Computed values

Q: What does r2SCAN+rVV10 give for HfTiN2Cl2 in P21/m, No. 11?
A: The net spin moment is 0.0 μB/atom.

Task: estimate the r2SCAN+rVV10 result for TlP6I in C2.
Answer: enthalpy of formation -0.1 eV per atom

Task: estimate the r2SCAN+rVV10 result for KNbW2Se6 in P-62m, No. 189.
Answer: enthalpy of formation -0.9 eV per atom

Q: What does HSE06 give for Mn5O8 in C2/m?
A: The bandgap calculated with the HSE06 hybrid functional is 1.83 eV.

Task: estimate the r2SCAN+rVV10 result for Ta2NbBr6Cl in I4/mmm, No. 139.
Answer: enthalpy of formation -1.1 eV per atom

Task: estimate the derived from the RPA on formation and cohesion (on PBEsol's orbitals) result for wurtzite-derived Mg2SbN3 in Cmc21.
Answer: RPA formation energy per N atom -0.92 eV

Task: estimate the r2SCAN result for CaAc2S4 in I-42d, No. 122.
Answer: cell volume per atom 26 Å³ per atom

Q: What does PBEsol+DMFT at 600 K, paramagnetic give for K2MgCrF6 in P4/mmm (double counting: following, kelvin: 600)?
A: The maximum persistent local moment μ_loc (one Cartesian component, paramagnetic DMFT) is 3.9 Bohr magnetons and the largest instantaneous local magnetic moment along one axis from DMFT is 3.95 Bohr magnetons.

Q: What does PBE give for Y2RuIrGa2 in P21/m?
A: The G is 31 GPa and the E-modulus is 85 GPa.

Q: What does r2SCAN give for Mg2Ni2In in P4/mbm, No. 127?
A: The enthalpy of formation is -0.1 eV per atom.

Q: What does r2SCAN give for SrLaTiO4 in Cmcm?
A: The highest magnetic moment on any atom is 0.52 Bohr magnetons, the net magnetization is 0.00 T, the magnitude of the spin polarization at the Fermi level is 0.0 % and the energetic preference for ferromagnetism over the lowest-lying alternative ordering is -6 meV per magnetic atom.

Task: estimate the r2SCAN result for Li5Zn6Sc3S13 in P3m1, No. 156.
Answer: enthalpy of formation -1.5 eV per atom

Q: What does PBEsol give for SrN in C2/m?
A: The net spin moment is 0.1 μB/atom.

Q: What does r2SCAN+rVV10 give for CeSnPN in R-3m?
A: The cell volume per atom is 21 Å³ per atom.

Task: estimate the r2SCAN result for AlSbOF4 in Cc, No. 9.
Answer: ρ 3.97 g/cm3, decomposition energy ΔEd (compound minus competing phases) 37 meV atom⁻¹ and cohesion energy 4.78 eV per atom

Q: What does r2SCAN give for TiMnBN in Cmcm, No. 63?
A: The ρ is 5.95 g/cm3, the decomposition energy ΔEd (compound minus competing phases) is 35 meV atom⁻¹, the cohesion energy is 5.89 eV per atom and the density of states at the Fermi energy is 0.30 per eV per atom.

Q: What does r2SCAN+U give for Ra2CoF6 in I4/mmm, No. 139?
A: The calculated band gap is 3.8 eV.

Experimentally, BiF3 (phase not stated) has a density of 8.25 g/cm³ (293 K) and a cohesive energy of 3.47 eV per atom (heats of formation).
Q: What does r2SCAN give for orthorhombic BiF3?
A: The ρ is 7.94 g/cm3 and the cohesion energy is 3.84 eV per atom.

Task: estimate the r2SCAN result for YPt3Si2 in P6/mmm.
Answer: enthalpy of formation -0.9 eV per atom

Task: estimate the r2SCAN+rVV10 result for CaBi2S4 in R-3m, No. 166.
Answer: ρ 5.48 g/cm3, decomposition energy ΔEd (compound minus competing phases) 38 meV atom⁻¹ and cohesion energy 3.80 eV per atom

In experiments on Li2CO3 (C2/c), the volume is 9.73 Å³/atom (diffraction).
Task: estimate the r2SCAN+D4 result for zabuyelite (Li2CO3) in C2/c, No. 15.
Answer: cell volume per atom 10 Å³ per atom

Task: estimate the r2SCAN result for LuOF in P4/nmm, No. 129.
Answer: enthalpy of formation -4.0 eV per atom

Task: estimate the r2SCAN result for Ba2Cu3O4Cl2 in I4/mmm.
Answer: bulk modulus K 57 GPa

Task: estimate the r2SCAN result for BaCdS2 in Pnma.
Answer: ρ 4.77 g/cm3, decomposition energy ΔEd (compound minus competing phases) 17 meV atom⁻¹ and cohesion energy 3.87 eV per atom

Q: What does PBE give for KSrH3 in P4/nmm?
A: The net spin moment is 0.0 μB/atom.

Task: estimate the r2SCAN result for NaU2Cl6 in P-3, No. 147.
Answer: enthalpy of formation -2.1 eV per atom

When Ca3WO6 (P21/c) is measured, the band gap is 3.6 eV (powder, diffuse reflectance).
Q: What does HSE06 give for double perovskite Ca3WO6?
A: The calculated band gap is 4.8 eV.

Q: What does r2SCAN+rVV10 give for AgAuI2 in P3221, No. 154?
A: The ρ is 7.55 g/cm3, the decomposition energy ΔEd (compound minus competing phases) is 21 meV atom⁻¹ and the cohesion energy is 2.61 eV per atom.

Q: What does r2SCAN+rVV10 give for Ca2CrCl6 in P-1, No. 2?
A: The highest magnetic moment on any atom is 3.42 Bohr magnetons, the net magnetization is 0.00 T and the energetic preference for ferromagnetism over the lowest-lying alternative ordering is -5 meV per magnetic atom.

Task: estimate the r2SCAN result for Lu2Y2AgAu3 in P-4m2, No. 115.
Answer: enthalpy of formation -0.8 eV per atom

In the lab, Cu2ZnSnS4 (tetragonal) shows a density of 4.55 g/cm³ (calculated from X-ray cell).
Q: What does r2SCAN give for Cu2ZnSnS4 in Pm?
A: The ρ is 4.72 g/cm3, the decomposition energy ΔEd (compound minus competing phases) is 87 meV atom⁻¹ and the cohesion energy is 3.53 eV per atom.

Task: estimate the r2SCAN+D4 result for AlGe2I7 in P31m.
Answer: net spin moment 0.0 μB/atom